First-principles data

Compound	Symmetry	experiment	Method	Remark	Result
Na (elemental sodium)	Im3̄m	shear modulus = 2.52 GPa (bcc), Young's modulus = 6.8 GPa (bcc), Poisson's ratio = 0.34 (bcc, 298 K), C11 = 7.3 GPa (300 K), C12 = 6.2 GPa (single crystal, 298 K, adiabatic)	SCAN	-	isotropic shear modulus 2.59 GPa; Young's modulus of a randomly oriented polycrystal 6.94 GPa; isotropic transverse contraction ratio 0.342; elastic tensor component C11 8.2 GPa; elastic tensor component C12 6.8 GPa; elastic tensor component C13 6.8 GPa
Cs₂HfF₆ (caesium hexafluorohafnate)	P3̄m1	a = 6.39, c = 5 Å (hexagonal, powder, X-ray diffraction card)	MS2	-	unit-cell parameter a 6.386 Å; unit cell dimension c 5.041 Å
ThCr2Si2-type BaPd₂As₂	-	-	optB86b-vdW	-	formation energy per atom -0.8 eV atom⁻¹
rock-salt magnesium monoxide	-	highest zone-centre phonon = 396 cm⁻¹ (rocksalt, single crystal, 300 K, infrared spectroscopic ellipsometry)	vdW-DF2	without LO-TO splitting	highest phonon wavenumber at q = 0 (without LO–TO splitting) 350 cm⁻¹
orthorhombic cupric telluride	-	a = 3.1, b = 4.02, c = 6.86 Å (diffraction, on the paper's own axes)	RPBE	it relaxed far from the starting structure	unit-cell parameter a 3.294 Å; unit-cell parameter b 4.097 Å; unit cell dimension c 9.518 Å
cotunnite-type tin dichloride	Pnma	formation enthalpy = -325.1 kJ/mol (298 K)	DFT-PBE	-	formation energy per atom -1.0 eV atom⁻¹
YAG (Y3Al5O12)	Ia-3d	-	revPBE	-	highest zone-center phonon frequency with LO-TO splitting 818 cm⁻¹
filled skutterudite LaFe₄Sb₁₂	-	-	optB86b-vdW	-	elastic tensor component C33 201 GPa; elastic tensor component C44 47.5 GPa; elastic tensor component C66 47.5 GPa
intermetallic HfMo₂	Fd3̄m	volume = 17.97 Å³/atom (diffraction)	OFR2	-	average volume per atom 18 Å^3/atom
lillianite Pb₃Bi₂S₆	-	-	DFT-PBEsol	from a calculation that gave no moduli	elastic tensor component C11 99.4 GPa; elastic tensor component C12 44.5 GPa; elastic tensor component C13 35.0 GPa; elastic tensor component C33 94.4 GPa; elastic tensor component C44 -3.9 GPa; elastic tensor component C66 40.6 GPa
K2Cd(CN)4	Fd-3m	-	HSE06+D3	-	bulk elastic modulus 17 GPa
Li₂Mo₂O₅(SeO₃)₂	Pmn2₁	-	optB86b-vdW	-	average volume per atom 13 Å^3/atom